Simulation summary

* Ca₂UCdO₆ (space group Fm-3m, No. 225): GGA-PBEsol min. optical phonon freq. at Γ (imag. as negative) -246.4 1/cm, mean electronic dielectric constant ε∞ 4.629, directionally averaged long-wavelength refractive index 2.151, birefringence (ne − no) 0.000
* CrPt6Bi (space group P4/mmm): MACE-MPA-0 (machine-learned potential) formation energy per atom -0.13 eV atom⁻¹
* TaW₃ (space group Immm, No. 71), (100) in-plane biaxial strain of +1.5%: EV93 density of states within about 0.2 eV of the Fermi energy 0.386 states/eV per atom, mean Fermi speed 7.084 10⁵ m/s
* VOCl, ultrathin sheet: DFT-LDA density of states within about 0.2 eV of the Fermi energy 0.981 states/eV per atom, DOS spin polarization near EF 100 %, maximum spin magnetic moment on a single atom 1.809 μ_B
* SrO₆Br₂ (space group C2/c, No. 15): SevenNet-0 (machine-learned potential) modulus of rigidity (Hill average) 13.51 GPa, Young's modulus E in the Hill approximation 34.54 GPa, VRH Poisson's ratio 0.278, longitudinal wave velocity of the polycrystalline aggregate 3.473 km s⁻¹, transverse sound velocity vt of the polycrystalline aggregate 1.926 km s⁻¹, Debye characteristic temperature from elastic data 246.5 K
* C₄Cl₄S₃ (space group P-1, No. 2): PET-MAD-S 1.6+D3(BJ) (machine-learned potential) bulk modulus K 9 GPa
* MgTiRh₄Zn₂ (space group I-4m2, No. 119): r2SCAN meta-GGA formation energy per atom -0.67 eV atom⁻¹
* Cd3Be2Se4Te (space group R3m): HSE06 hybrid DFT lattice parameter along the a axis 4.099 Å, c-axis length 51.91 Å, theoretical density 5.268 g/cm³, average nearest-neighbour interatomic distance 2.470 Å, min. Be–1NN distance 2.205 Å, longest Be bond length in the first coordination shell 2.450 Å
* Cd₂Be₄Se₃Te₃ (space group P3m1, No. 156), (0001) in-plane biaxial strain of +1.6%: CAM-B3LYP calculated band gap Eg 4.06 eV
* SrCu₆F₈ (space group R-3, No. 148): GGA-PBEsol calculated band gap Eg 0.33 eV
* Pd₇Ag₄ (space group C2/m, No. 12): GGA-PBEsol density of states within about 0.4 eV of the Fermi energy 0.944 states/eV per atom
* Ga2TeSe (space group P-6m2): rev-vdW-DF2 min. optical phonon freq. at Γ (imag. as negative) 20.08 1/cm
* Nb2Ni (space group Cmmm), Amm2 order: optB86b-vdW (remark: doubtful: it includes the strain energy of another functional's geometry) energy relative to the Fmmm ordering 91.32 meV per atom
* IrAl8 (space group I4/mmm): mBEEF V/N 15.1 Å³/atom
* HgZn4S2Te3 (space group R3m): PET-OMAD-S (machine-learned potential) (remark: without LO-TO splitting) highest Γ-point phonon frequency 316 1/cm
* MnNi₅ (space group P-62m, No. 189): PET-OMat-S (machine-learned potential) C44 62.93 GPa, VRH Poisson's ratio 0.210, longitudinal wave velocity of the polycrystalline aggregate 4.889 km s⁻¹, transverse sound velocity vt of the polycrystalline aggregate 2.961 km s⁻¹, Debye characteristic temperature from elastic data 436.7 K
* C2F4 (space group P21/c), at 4 GPa: G0W0+BSE binding energy E_bind of the lowest momentum-direct exciton 3.833 eV, E_opt (first bright exciton) 7.263 eV, refractive index at λ = 589 nm from the Bethe–Salpeter equation 1.497
* Rb3AuGe4 (space group Pmmn): DFT-LDA V/N 30.6 Å³/atom; vs experiment: volume 32.68 Å³/atom (diffraction)
* Hf₅AgIn₄ (space group P4/mmm, No. 123): r2SCAN meta-GGA formation energy per atom -0.19 eV atom⁻¹
* Cs₂LiFeCl₆ (space group Fm-3m, No. 225): optPBE-vdW (remark: not the ground state) maximum spin magnetic moment on a single atom 3.853 μ_B
* CsRbCa2Sb2 (space group P4mm), on the lattice of CsRbCa2Bi2: HSE06 hybrid DFT calculated band gap Eg 1.94 eV
* SO₂ (space group Aea2, No. 41), pressurized to 1 GPa: HSE06+D3 lattice parameter along the a axis 5.921 Å, cell parameter along the b axis 5.778 Å, c-axis length 5.998 Å, theoretical density 2.074 g/cm³, average nearest-neighbour interatomic distance 1.423 Å, min. S–1NN distance 1.423 Å; vs experiment: SO2 (Aea2): a = 6.07, b = 5.94, c = 6.14 Å (143 K, diffraction, on the paper's own axes); SO2 (phase not stated) at ambient pressure: density 1.928 g/cm³ (82 K)
* Au₇Al (space group Fm-3m, No. 225): HSE06 hybrid DFT bulk modulus K 147 GPa
* HfPd4Ga3 (space group R-3m): r2SCAN meta-GGA density of states within about 0.2 eV of the Fermi energy 0.478 states/eV per atom
* LiBi₂NbO₆ (space group P2₁/c, No. 14): HSE06 hybrid DFT calculated band gap Eg 3.43 eV
* Ag₂HgSnSe₃Te (space group Cm, No. 8): r2SCAN meta-GGA bulk modulus K 45 GPa
* Zr₄S₆SeTe (space group P3m1, No. 156): r²SCAN+rVV10 density of states within about 0.4 eV of the Fermi energy 0.230 states/eV per atom
* Co₄Pd₄Ni (space group I4/mmm, No. 139): MACE-MPA-0 (machine-learned potential) formation energy per atom 0.04 eV atom⁻¹
* powellite (CaMoO₄): r²SCAN+rVV10 formation energy per atom -2.80 eV atom⁻¹; vs experiment: formation enthalpy -1546 kJ/mol, or -2.671 eV/atom (298 K, Kubaschewski's thermochemical tables)
* CoPt₄Cu₃ (space group I4/mmm, No. 139): GGA-PBEsol formation energy per atom -0.09 eV atom⁻¹
* CuCN (space group P6mm, No. 183): HSE06+D3 (remark: doubtful: two programs disagree under rev-vdW-DF2) calculated band gap Eg 2.96 eV
* VNi (space group P4/mmm, No. 123), ε_[001] = -0.5%, uniaxial: DFT-LDA density of states within about 0.2 eV of the Fermi energy 0.951 states/eV per atom, mean Fermi speed 3.637 10⁵ m/s